GGA-PBEsol run on Ag2CuAl2 (space group R3m), Pd substituting for Cu, 1 in 7 finished: ΔE_sub = -1.06 eV
r2SCAN+rVV10 run on Sn4HfSSe9, atomically thin sheet finished: computed max. energy gap near EF = 0.611 eV, computed energy of the lowest unoccupied state relative to the highest occupied state = 0.611 eV
r²SCAN run on (100)-oriented tetragonal MnNb8 surface (space group I4/mmm, tetragonal), 14.5 Å slab finished: surface energy γ = 2.42 J m-2
HSE run on tetragonal Mo4W2Ta (space group I4mm, tetragonal), V_W^{×} defect (8-fold site), 35-atom supercell, referenced to the pure elements (remark: doubtful: it includes the strain energy of another functional's geometry) finished: formation energy = 4.84 eV
r²SCAN run on cubic InPd (space group Pm-3m, cubic), Ga_Pd defect, 1-in-16 replacement finished: electronic density of states near the Fermi level (within about 0.4 eV) = 0.318 states/eV per atom
r2SCAN+SOC run on (10-11)-oriented monoclinic Zr2Mg surface (space group C2/m, monoclinic), 5.5 Å slab finished: work function φ = 3.52 eV
r²SCAN run on KRhTe2 (space group R3m) finished: unit-cell parameter a = 4.098 Å, c lattice constant = 23.33 Å
GGA-PBEsol run on trigonal Ga2Au2MgSr (space group P-3m1, trigonal) finished: frequency of the lowest Γ-point optical mode (negative values denote imaginary frequencies) = 55.67 cm-1
r²SCAN run on monoclinic GaAl3HgSb4Te (space group Pm, monoclinic) finished: enthalpy of formation = -0.24 eV per atom
OFR2 run on trigonal Co6HfGe4Si2 (space group P312, trigonal) (remark: doubtful: the cells may differ in a second way, such as a distortion that only some of them made, so their differences needn't come from the stated change) finished: electronic density of states near the Fermi level (within about 0.4 eV) = 0.606 states/eV per atom
r2SCAN+D4 run on orthorhombic Al3Ga2As4Sb (space group Imm2, orthorhombic), H_i^{×} defect, 30-atom supercell, referenced to the pure elements (remark: doubtful: it includes the strain energy of another functional's geometry) finished: formation energy = 1.95 eV
LDA run on (100)-oriented orthorhombic IrTiSc surface (space group Pnma, orthorhombic), 9.7 Å slab finished: work function φ = 2.58 eV
r2SCAN+D3(BJ)-ATM run on orthorhombic BiSc2SbO8 (space group Cmmm, orthorhombic) finished: computed energy gap = 1.14 eV
PET-OMat-S (machine-learned potential) run on monoclinic GaCd2CuTe2S2 (space group C2, monoclinic) finished: transverse sound velocity vt of the polycrystalline aggregate = 1.921 km/s, Debye temperature (elastic) = 214.0 K
HSE run on tetragonal Co2ErGe2 (space group I4/mmm, tetragonal) finished: net magnetization = 0.59 μ_B/atom [lab value: saturation moment per atom = 1.6 μB (in a saturating field, in the basal plane, 1.85 K, SQUID magnetisation isotherm)]
MACE-MPA-0 (machine-learned potential) run on Zr2Ni4GaSb (space group P-3m1) finished: B0 = 156 GPa
GGA-PBEsol run on (100)-oriented tetragonal SnAg2Au surface (space group I-4m2, tetragonal), 4.3 Å slab finished: work function φ = 4.33 eV
r²SCAN run on WMo2Co2 (space group I4mm), (110) surface, 8.8 Å film (remark: doubtful: it includes the strain energy of another functional's geometry) finished: surface energy γ = 2.91 J m-2
HSE run on Pt3Si (space group Pnma), Zn substituting for Pt (site 2 of 2), 1 in 24 (remark: doubtful: it includes the strain energy of another functional's geometry) finished: ΔE_sub = 0.38 eV
GGA-PBEsol run on triclinic GaAl11Cu6Ir6 (space group P1, triclinic), middle one of the dopant pairs (remark: doubtful: the cells may differ in a second way, such as a distortion that only some of them made, so their differences needn't come from the stated change) finished: pair interaction energy E_int (negative values indicate attraction) = -0.175 eV
PET-OMAD-S (machine-learned potential) run on La4Ir4ZnPd3 (space group P2/m) finished: transverse sound velocity vt of the polycrystalline aggregate = 1.776 km/s, Debye temperature (elastic) = 223.8 K
HSE run on orthorhombic TiZr3N4 (space group Cmmm, orthorhombic), H_i^{×} defect, 32-atom supercell, referenced to the pure elements (remark: doubtful: it includes the strain energy of another functional's geometry) finished: formation energy = 1.39 eV
DSH run on MgMnCr4Se8 (space group F-43m), neutral Mg interstitial, 28-atom cell (remark: doubtful) finished: computed max. energy gap near EF = 0.533 eV, computed energy of the lowest unoccupied state relative to the highest occupied state = 0.533 eV
GGA-PBEsol run on SrCuBiSe3 (space group P21/m) finished: conduction-band effective mass = 0.25 m_e
r²SCAN run on tetragonal CuRh4Sr2Sb3 (space group P-4m2, tetragonal), Kr_i^{×} defect, 30-atom supercell, referenced to the pure elements finished: formation energy = 5.50 eV
rev-vdW-DF2 run on Cr3Si-type SnMo3, Pt_Mo defect, 1-in-24 replacement finished: electronic density of states near the Fermi level (within about 0.4 eV) = 0.625 states/eV per atom
r²SCAN run on (010)-oriented orthorhombic Ni12Co5Fe surface (space group Cmmm, orthorhombic), 10.5 Å slab finished: work function φ = 4.50 eV
TASK run on hexagonal zinc metatitanate, Ni_Zn defect, Ni doping level: 25% finished: total spin moment per cell = 2 μB, largest atomic spin magnetic moment = 1.718 μB
GGA-PBEsol run on La2YO3 (space group P-3m1), (11-20) surface, 10.5 Å film finished: electronic density of states near the Fermi level (within about 0.2 eV) = 0.474 states/eV per atom
r2SCAN+rVV10 run on (10-10)-oriented hexagonal Ni3HfGe2 surface (space group P63/mmc, hexagonal), 3.5 Å slab finished: electronic density of states near the Fermi level (within about 0.2 eV) = 0.921 states/eV per atom
HSE run on (10-11)-oriented rhombohedral Pd2Cr2C surface (space group R-3m, rhombohedral), 4.8 Å slab (remark: doubtful) finished: work function φ = 4.42 eV
HSE03 run on (100)-oriented monoclinic FeCaO2Cl surface (space group C2/m, monoclinic), 4.7 Å slab (remark: not the ground state; doubtful: the run may have ended in a false, metastable or unconverged electronic or spin state) finished: computed energy gap = 0.00 eV